ScHfAu4 (space group P4/mmm) was studied in r²SCAN (remark: metallic, and in good metals electrons carry most of the heat), where its Wiedemann–Franz electronic thermal conductivity at 300 K equals 42 W m⁻¹ K⁻¹, its bulk modulus divided by modulus of rigidity equals 2.54, its longitudinal acoustic velocity equals 3.90 km s⁻¹, its transverse acoustic velocity equals 1.98 km s⁻¹, its average sound speed v$_{avg}$ equals 2.22 km s⁻¹, its Θ$_{D}$ equals 251 K and its minimum phonon thermal conductivity equals 0.63 W m⁻¹ K⁻¹. Within r²SCAN, Cu1 Mg1 Pd2 (space group Fm-3m, no. 225) (remark: metallic, and in good metals electrons carry most of the heat) is found to have a Wiedemann–Franz electronic thermal conductivity at 300 K of 220 W m⁻¹ K⁻¹, a bulk modulus divided by modulus of rigidity of 2.55, a longitudinal acoustic velocity of 4.87 km s⁻¹, a transverse acoustic velocity of 2.47 km s⁻¹, an average sound speed v$_{avg}$ of 2.77 km s⁻¹, a Θ$_{D}$ of 341 K and a minimum phonon thermal conductivity of 0.93 W m⁻¹ K⁻¹. Within r²SCAN, B4 Hf1 Ti1 (space group P6/mmm, no. 191) (remark: metallic, and in good metals electrons carry most of the heat) is found to have a Wiedemann–Franz electronic thermal conductivity at 300 K of 120 W m⁻¹ K⁻¹, a bulk modulus divided by modulus of rigidity of 0.99, a longitudinal acoustic velocity of 8.62 km s⁻¹, a transverse acoustic velocity of 5.65 km s⁻¹, an average sound speed v$_{avg}$ of 6.19 km s⁻¹, a Θ$_{D}$ of 880 K and a minimum phonon thermal conductivity of 2.5 W m⁻¹ K⁻¹. Al5 Cu1 Ru4 (space group P4/mmm, no. 123) was studied in r²SCAN (remark: metallic, and in good metals electrons carry most of the heat), where its κ$_{e}$ at 300 K (Wiedemann–Franz, PBEsol) equals 62 W m⁻¹ K⁻¹, its bulk modulus divided by modulus of rigidity equals 1.81, its longitudinal acoustic velocity equals 6.73 km s⁻¹, its transverse acoustic velocity equals 3.80 km s⁻¹, its average sound speed v$_{avg}$ equals 4.22 km s⁻¹, its Θ$_{D}$ equals 532 K and its minimum phonon thermal conductivity equals 1.4 W m⁻¹ K⁻¹. Within r²SCAN, As1 Dy1 Pt1 (space group P6$_{3}$/mmc, no. 194) (remark: metallic, and in good metals electrons carry most of the heat) is found to have a Wiedemann–Franz electronic thermal conductivity at 300 K of 16 W m⁻¹ K⁻¹, a bulk modulus divided by modulus of rigidity of 2.49, a longitudinal acoustic velocity of 4.00 km s⁻¹, a transverse acoustic velocity of 2.05 km s⁻¹, an average sound speed v$_{avg}$ of 2.29 km s⁻¹, a Θ$_{D}$ of 251 K and a minimum phonon thermal conductivity of 0.61 W m⁻¹ K⁻¹. Within r²SCAN, C3 N2 Zr5 (space group R-3m, no. 166) (remark: metallic, and in good metals electrons carry most of the heat) is found to have a Wiedemann–Franz electronic thermal conductivity at 300 K of 55 W m⁻¹ K⁻¹, a bulk modulus divided by modulus of rigidity of 1.34, a longitudinal acoustic velocity of 8.44 km s⁻¹, a transverse acoustic velocity of 5.16 km s⁻¹, an average sound speed v$_{avg}$ of 5.70 km s⁻¹, a Θ$_{D}$ of 727 K and a minimum phonon thermal conductivity of 1.9 W m⁻¹ K⁻¹. Au1 Hf4 N2 Sn1 (space group P-6m2, no. 187) was studied in r²SCAN (remark: metallic, and in good metals electrons carry most of the heat), where its Wiedemann–Franz electronic thermal conductivity at 300 K equals 16 W m⁻¹ K⁻¹, its bulk modulus divided by modulus of rigidity equals 1.98, its longitudinal acoustic velocity equals 4.67 km s⁻¹, its transverse acoustic velocity equals 2.57 km s⁻¹, its average sound speed v$_{avg}$ equals 2.86 km s⁻¹, its Θ$_{D}$ equals 336 K and its minimum phonon thermal conductivity equals 0.85 W m⁻¹ K⁻¹. MgAl2 (space group I41/amd) was studied in r²SCAN (remark: metallic, and in good metals electrons carry most of the heat), where its Wiedemann–Franz electronic thermal conductivity at 300 K equals 130 W m⁻¹ K⁻¹, its bulk modulus divided by modulus of rigidity equals 2.07, its longitudinal acoustic velocity equals 6.77 km s⁻¹, its transverse acoustic velocity equals 3.67 km s⁻¹, its average sound speed v$_{avg}$ equals 4.10 km s⁻¹, its Θ$_{D}$ equals 467 K and its minimum phonon thermal conductivity equals 1.2 W m⁻¹ K⁻¹. Within r²SCAN, Mg2 Pd3 Zr3 (space group P6$_{3}$/mcm, no. 193) (remark: metallic, and in good metals electrons carry most of the heat) is found to have a Wiedemann–Franz electronic thermal conductivity at 300 K of 6.0 W m⁻¹ K⁻¹, a bulk modulus divided by modulus of rigidity of 5.04, a longitudinal acoustic velocity of 4.51 km s⁻¹, a transverse acoustic velocity of 1.79 km s⁻¹, an average sound speed v$_{avg}$ of 2.02 km s⁻¹, a Θ$_{D}$ of 226 K and a minimum phonon thermal conductivity of 0.64 W m⁻¹ K⁻¹. Within r²SCAN, B2 C1 Pt2 Sr1 (space group I4/mmm, no. 139) (remark: metallic, and in good metals electrons carry most of the heat) is found to have a Wiedemann–Franz electronic thermal conductivity at 300 K of 46 W m⁻¹ K⁻¹, a bulk modulus divided by modulus of rigidity of 2.34, a longitudinal acoustic velocity of 5.17 km s⁻¹, a transverse acoustic velocity of 2.70 km s⁻¹, an average sound speed v$_{avg}$ of 3.02 km s⁻¹, a Θ$_{D}$ of 378 K and a minimum phonon thermal conductivity of 1.0 W m⁻¹ K⁻¹. Nb2IrPd (space group P4/mmm) was studied in r²SCAN (remark: metallic, and in good metals electrons carry most of the heat), where its κ$_{e}$ at 300 K (Wiedemann–Franz, PBEsol) equals 41 W m⁻¹ K⁻¹, its bulk modulus divided by modulus of rigidity equals 2.42, its longitudinal acoustic velocity equals 5.35 km s⁻¹, its transverse acoustic velocity equals 2.76 km s⁻¹, its average sound speed v$_{avg}$ equals 3.09 km s⁻¹, its Θ$_{D}$ equals 365 K and its minimum phonon thermal conductivity equals 0.95 W m⁻¹ K⁻¹. Within r²SCAN, Gd1 Sn2 Zn1 (space group P4/nmm, no. 129) (remark: metallic, and in good metals electrons carry most of the heat) is found to have a κ$_{e}$ at 300 K (Wiedemann–Franz, PBEsol) of 23 W m⁻¹ K⁻¹, a bulk modulus divided by modulus of rigidity of 1.71, a longitudinal acoustic velocity of 3.78 km s⁻¹, a transverse acoustic velocity of 2.17 km s⁻¹, an average sound speed v$_{avg}$ of 2.41 km s⁻¹, a Θ$_{D}$ of 250 K and a minimum phonon thermal conductivity of 0.55 W m⁻¹ K⁻¹. Ge1 Sc1 Zn1 (space group P6$_{3}$/mmc, no. 194) was studied in r²SCAN (remark: metallic, and in good metals electrons carry most of the heat), where its Wiedemann–Franz electronic thermal conductivity at 300 K equals 23 W m⁻¹ K⁻¹, its bulk modulus divided by modulus of rigidity equals 1.52, its longitudinal acoustic velocity equals 5.41 km s⁻¹, its transverse acoustic velocity equals 3.21 km s⁻¹, its average sound speed v$_{avg}$ equals 3.55 km s⁻¹, its Θ$_{D}$ equals 406 K and its minimum phonon thermal conductivity equals 0.97 W m⁻¹ K⁻¹. Cu1 Pt1 Zn4 (space group C2/m, no. 12) was studied in r²SCAN (remark: metallic, and in good metals electrons carry most of the heat), where its Wiedemann–Franz electronic thermal conductivity at 300 K equals 79 W m⁻¹ K⁻¹, its bulk modulus divided by modulus of rigidity equals 3.50, its longitudinal acoustic velocity equals 4.24 km s⁻¹, its transverse acoustic velocity equals 1.93 km s⁻¹, its average sound speed v$_{avg}$ equals 2.18 km s⁻¹, its Θ$_{D}$ equals 272 K and its minimum phonon thermal conductivity equals 0.79 W m⁻¹ K⁻¹. Within r²SCAN, Sc5SbSe4 (space group Immm) (remark: metallic, and in good metals electrons carry most of the heat) is found to have a Wiedemann–Franz electronic thermal conductivity at 300 K of 13 W m⁻¹ K⁻¹, a bulk modulus divided by modulus of rigidity of 1.87, a longitudinal acoustic velocity of 5.26 km s⁻¹, a transverse acoustic velocity of 2.94 km s⁻¹, an average sound speed v$_{avg}$ of 3.27 km s⁻¹, a Θ$_{D}$ of 351 K and a minimum phonon thermal conductivity of 0.80 W m⁻¹ K⁻¹. YZrAs2 (space group R-3m) was studied in r²SCAN (remark: metallic, and in good metals electrons carry most of the heat), where its Wiedemann–Franz electronic thermal conductivity at 300 K equals 27 W m⁻¹ K⁻¹, its bulk modulus divided by modulus of rigidity equals 1.60, its longitudinal acoustic velocity equals 5.53 km s⁻¹, its transverse acoustic velocity equals 3.23 km s⁻¹, its average sound speed v$_{avg}$ equals 3.58 km s⁻¹, its Θ$_{D}$ equals 379 K and its minimum phonon thermal conductivity equals 0.84 W m⁻¹ K⁻¹. Within r²SCAN, Mg1 Rh3 Zr2 (space group P4/mmm, no. 123) (remark: metallic, and in good metals electrons carry most of the heat) is found to have a κ$_{e}$ at 300 K (Wiedemann–Franz, PBEsol) of 25 W m⁻¹ K⁻¹, a bulk modulus divided by modulus of rigidity of 4.07, a longitudinal acoustic velocity of 4.79 km s⁻¹, a transverse acoustic velocity of 2.06 km s⁻¹, an average sound speed v$_{avg}$ of 2.33 km s⁻¹, a Θ$_{D}$ of 270 K and a minimum phonon thermal conductivity of 0.75 W m⁻¹ K⁻¹. Within r²SCAN, Mg1 N1 Sc1 Y2 (space group P4/mmm, no. 123) (remark: metallic, and in good metals electrons carry most of the heat) is found to have a κ$_{e}$ at 300 K (Wiedemann–Franz, PBEsol) of 14 W m⁻¹ K⁻¹, a bulk modulus divided by modulus of rigidity of 1.39, a longitudinal acoustic velocity of 6.30 km s⁻¹, a transverse acoustic velocity of 3.82 km s⁻¹, an average sound speed v$_{avg}$ of 4.22 km s⁻¹, a Θ$_{D}$ of 451 K and a minimum phonon thermal conductivity of 1.0 W m⁻¹ K⁻¹. Mg1 Nb1 Pd6 (space group P4/mmm, no. 123) was studied in r²SCAN (remark: metallic, and in good metals electrons carry most of the heat), where its Wiedemann–Franz electronic thermal conductivity at 300 K equals 46 W m⁻¹ K⁻¹, its bulk modulus divided by modulus of rigidity equals 2.20, its longitudinal acoustic velocity equals 5.23 km s⁻¹, its transverse acoustic velocity equals 2.78 km s⁻¹, its average sound speed v$_{avg}$ equals 3.11 km s⁻¹, its Θ$_{D}$ equals 374 K and its minimum phonon thermal conductivity equals 0.98 W m⁻¹ K⁻¹. MgNb2B6 (space group P6/mmm) was studied in r²SCAN (remark: metallic, and in good metals electrons carry most of the heat), where its Wiedemann–Franz electronic thermal conductivity at 300 K equals 57 W m⁻¹ K⁻¹, its bulk modulus divided by modulus of rigidity equals 1.07, its longitudinal acoustic velocity equals 10.1 km s⁻¹, its transverse acoustic velocity equals 6.49 km s⁻¹, its average sound speed v$_{avg}$ equals 7.13 km s⁻¹, its Θ$_{D}$ equals 1013 K and its minimum phonon thermal conductivity equals 2.9 W m⁻¹ K⁻¹. Within r²SCAN, LaNiGa2 (space group Cmcm) (remark: metallic, and in good metals electrons carry most of the heat) is found to have a Wiedemann–Franz electronic thermal conductivity at 300 K of 25 W m⁻¹ K⁻¹, a bulk modulus divided by modulus of rigidity of 2.22, a longitudinal acoustic velocity of 4.37 km s⁻¹, a transverse acoustic velocity of 2.32 km s⁻¹, an average sound speed v$_{avg}$ of 2.59 km s⁻¹, a Θ$_{D}$ of 288 K and a minimum phonon thermal conductivity of 0.70 W m⁻¹ K⁻¹. Experimentally, LaNiGa2 (Cmcm) has a Debye temperature of 294 K (polycrystal, calorimetric, C/T = γ + βT² fit just above Tc). Zr4AlC2Sb (space group P-6m2) was studied in r²SCAN (remark: metallic, and in good metals electrons carry most of the heat), where its κ$_{e}$ at 300 K (Wiedemann–Franz, PBEsol) equals 26 W m⁻¹ K⁻¹, its bulk modulus divided by modulus of rigidity equals 1.65, its longitudinal acoustic velocity equals 6.21 km s⁻¹, its transverse acoustic velocity equals 3.60 km s⁻¹, its average sound speed v$_{avg}$ equals 3.99 km s⁻¹, its Θ$_{D}$ equals 456 K and its minimum phonon thermal conductivity equals 1.1 W m⁻¹ K⁻¹. Within r²SCAN, Ge1 Pt1 Sm1 (space group Pnma, no. 62) (remark: metallic, and in good metals electrons carry most of the heat) is found to have a Wiedemann–Franz electronic thermal conductivity at 300 K of 14 W m⁻¹ K⁻¹, a bulk modulus divided by modulus of rigidity of 2.16, a longitudinal acoustic velocity of 4.16 km s⁻¹, a transverse acoustic velocity of 2.23 km s⁻¹, an average sound speed v$_{avg}$ of 2.49 km s⁻¹, a Θ$_{D}$ of 272 K and a minimum phonon thermal conductivity of 0.65 W m⁻¹ K⁻¹. Within r²SCAN, NiPo (space group P63/mmc) (remark: metallic, and in good metals electrons carry most of the heat) is found to have a Wiedemann–Franz electronic thermal conductivity at 300 K of 53 W m⁻¹ K⁻¹, a bulk modulus divided by modulus of rigidity of 2.89, a longitudinal acoustic velocity of 3.56 km s⁻¹, a transverse acoustic velocity of 1.73 km s⁻¹, an average sound speed v$_{avg}$ of 1.95 km s⁻¹, a Θ$_{D}$ of 213 K and a minimum phonon thermal conductivity of 0.53 W m⁻¹ K⁻¹. Al3 Hf3 Ir1 Si2 (space group P-62m, no. 189) was studied in r²SCAN (remark: metallic, and in good metals electrons carry most of the heat), where its Wiedemann–Franz electronic thermal conductivity at 300 K equals 5.6 W m⁻¹ K⁻¹, its bulk modulus divided by modulus of rigidity equals 2.24, its longitudinal acoustic velocity equals 4.95 km s⁻¹, its transverse acoustic velocity equals 2.62 km s⁻¹, its average sound speed v$_{avg}$ equals 2.93 km s⁻¹, its Θ$_{D}$ equals 342 K and its minimum phonon thermal conductivity equals 0.88 W m⁻¹ K⁻¹. Ag1 Ga1 Pd2 (space group P4/mmm, no. 123) was studied in r²SCAN (remark: metallic, and in good metals electrons carry most of the heat), where its Wiedemann–Franz electronic thermal conductivity at 300 K equals 140 W m⁻¹ K⁻¹, its bulk modulus divided by modulus of rigidity equals 3.15, its longitudinal acoustic velocity equals 4.40 km s⁻¹, its transverse acoustic velocity equals 2.08 km s⁻¹, its average sound speed v$_{avg}$ equals 2.34 km s⁻¹, its Θ$_{D}$ equals 281 K and its minimum phonon thermal conductivity equals 0.78 W m⁻¹ K⁻¹. CoTe2 (space group P-3m1) was studied in r2SCAN+rVV10 (remark: metallic, and in good metals electrons carry most of the heat), where its κ$_{e}$ at 300 K (Wiedemann–Franz, r2SCAN) equals 27 W m⁻¹ K⁻¹, its bulk modulus divided by modulus of rigidity equals 2.19, its longitudinal acoustic velocity equals 3.35 km s⁻¹, its transverse acoustic velocity equals 1.79 km s⁻¹, its average sound speed v$_{avg}$ equals 2.00 km s⁻¹, its Θ$_{D}$ equals 211 K and its minimum phonon thermal conductivity equals 0.48 W m⁻¹ K⁻¹. Experiment gives CoTe2 (Pnnm) a Debye temperature of 273 K (from heat capacity below 7 K, on a single crystal). Within r²SCAN, C49 titanium disilicide (remark: metallic, and in good metals electrons carry most of the heat) is found to have a Wiedemann–Franz electronic thermal conductivity at 300 K of 43 W m⁻¹ K⁻¹, a bulk modulus divided by modulus of rigidity of 1.17, a longitudinal acoustic velocity of 8.44 km s⁻¹, a transverse acoustic velocity of 5.33 km s⁻¹, an average sound speed v$_{avg}$ of 5.87 km s⁻¹, a Θ$_{D}$ of 722 K and a minimum phonon thermal conductivity of 1.8 W m⁻¹ K⁻¹. In experiments on TiSi2 (Fddd), the longitudinal speed of sound is 8.63 km/s (at room temperature, from the elastic constants, on a single crystal), the transverse speed of sound is 5.345 km/s (single crystal, Hill average of Nakamura's measured single-crystal elastic constants), the mean speed of sound is 5.894 km/s (single crystal, Hill average of Nakamura's measured single-crystal elastic constants) and the Debye temperature is 662 K (single crystal, calorimetric, T^3 term of the specific heat). O1 Pb1 Zr3 (space group Cmcm, no. 63) was studied in r²SCAN (remark: metallic, and in good metals electrons carry most of the heat), where its Wiedemann–Franz electronic thermal conductivity at 300 K equals 5.5 W m⁻¹ K⁻¹, its bulk modulus divided by modulus of rigidity equals 3.17, its longitudinal acoustic velocity equals 4.68 km s⁻¹, its transverse acoustic velocity equals 2.20 km s⁻¹, its average sound speed v$_{avg}$ equals 2.48 km s⁻¹, its Θ$_{D}$ equals 278 K and its minimum phonon thermal conductivity equals 0.72 W m⁻¹ K⁻¹. Ti4GePN2 (space group P-6m2) was studied in r²SCAN (remark: metallic, and in good metals electrons carry most of the heat), where its Wiedemann–Franz electronic thermal conductivity at 300 K equals 30 W m⁻¹ K⁻¹, its bulk modulus divided by modulus of rigidity equals 1.67, its longitudinal acoustic velocity equals 7.98 km s⁻¹, its transverse acoustic velocity equals 4.60 km s⁻¹, its average sound speed v$_{avg}$ equals 5.11 km s⁻¹, its Θ$_{D}$ equals 656 K and its minimum phonon thermal conductivity equals 1.8 W m⁻¹ K⁻¹. In8 Ni1 Y2 (space group P4/mmm, no. 123) was studied in r²SCAN (remark: metallic, and in good metals electrons carry most of the heat), where its Wiedemann–Franz electronic thermal conductivity at 300 K equals 41 W m⁻¹ K⁻¹, its bulk modulus divided by modulus of rigidity equals 2.24, its longitudinal acoustic velocity equals 3.78 km s⁻¹, its transverse acoustic velocity equals 2.00 km s⁻¹, its average sound speed v$_{avg}$ equals 2.24 km s⁻¹, its Θ$_{D}$ equals 234 K and its minimum phonon thermal conductivity equals 0.53 W m⁻¹ K⁻¹. Nb2 Ru1 Ta1 (space group F-43m, no. 216) was studied in r²SCAN (remark: metallic, and in good metals electrons carry most of the heat), where its Wiedemann–Franz electronic thermal conductivity at 300 K equals 72 W m⁻¹ K⁻¹, its bulk modulus divided by modulus of rigidity equals 2.44, its longitudinal acoustic velocity equals 5.45 km s⁻¹, its transverse acoustic velocity equals 2.81 km s⁻¹, its average sound speed v$_{avg}$ equals 3.14 km s⁻¹, its Θ$_{D}$ equals 367 K and its minimum phonon thermal conductivity equals 0.95 W m⁻¹ K⁻¹.